DFT results

Mg3As2 in P-4m2 by BEEF-vdW -> calculated density 3.00 g/cm^3; vs experimental value: Mg3As2 (phase not stated): density 3.148 g/cm³ (298 K)
InTlSi2Se6 in P1 by r2SCAN+rVV10 -> calculated density 5.21 g/cm^3, E_coh 3.66 eV/atom
NbNaSe2 in P6_3/mmc by r2SCAN -> mean atomic volume 20.4 Å3/atom; vs experimental value: volume 20.10 Å³/atom (diffraction)
NiGd in Pm-3m by PBE -> mean atomic volume 19.9 Å3/atom; vs experimental value: NiGd (Cmcm): volume 20.62 Å³/atom (diffraction)
Nb4NiS8 in P6_3/mmc by r2SCAN -> mean atomic volume 17.9 Å3/atom
PtNa2S3 in C2/m by HSEsol -> enthalpy of formation -0.85 eV/atom
GaBN2 in I-42d by PBE -> calculated density 5.34 g/cm^3, formation energy ΔEcp relative to the most competing phases 238 meV per atom, E_coh 5.47 eV/atom
CuBiSCl2 in Cmcm by HSE06+D3 -> calculated energy band gap 1.74 eV; vs experimental value: band gap 1.44 eV (polycrystal, optical transmission)
Fe3PdC in Pm-3m by r2SCAN -> calculated density 8.21 g/cm^3, formation energy ΔEcp relative to the most competing phases 144 meV per atom, E_coh 5.05 eV/atom, electronic density of states at the Fermi level N(EF) 0.59 per eV per atom
ordered PbAu2Se0.5S1.5 in P2_1 by r2SCAN+rVV10 -> net spin moment 0.00 μ_B/atom
VCe2BaN5 in Immm by r2SCAN -> mean atomic volume 14.4 Å3/atom
MoTiAs4 in Cm by PBE -> calculated density 7.03 g/cm^3, formation energy ΔEcp relative to the most competing phases -17 meV per atom, E_coh 4.37 eV/atom, electronic density of states at the Fermi level N(EF) 0.09 per eV per atom